DFT results

Crystal & Space group & Case & experiment & Theory & Result \\
\hline
NbSi4C5 & P3m1, no. 156 & - & - & PBEsol & computed band gap 0.00 eV \\
Sn4SSeTe2 & Pm, no. 6 & -0.8% isotropic strain within the (001) plane & - & r2SCAN & relative change in the (001) interplanar spacing 1.024 % \\
GeO2 & P6422 & - & GeO2 (P42/mnm): volume 9.23 Å³/atom (diffraction) & PBEsol & V/N 16.5 A^3/atom \\
ScPdC2 & P4/nmm & - & - & PBE & V/N 12.2 A^3/atom \\